First-principles data

Task: estimate the DFT (PBEsol) result for Ge$_2$Si$_5$C (Pm, No. 6) (remark: doubtful: it includes the strain energy of another functional's geometry).
Answer: formation energy 0.28 eV per atom

Task: estimate the DFT (PBE) result for rocksalt tin telluride.
Answer: volume 33.4 Å³ per atom
As measured, SnTe (Fm-3m) has a volume of 31.45 Å³/atom (diffraction).

Task: estimate the PBE+D3(BJ) result for ZnAl2HfO6 (P-3m1).
Answer: calculated band gap 1.08 eV

Task: estimate the PET-MAD-S 1.6+D3(BJ) (machine-learned potential) result for Al3AsSb2 (P3m1) (+4.5% shear strain between [0001] and [1-100]) (remark: without LO-TO splitting).
Answer: highest zone-center phonon frequency 359 cm⁻¹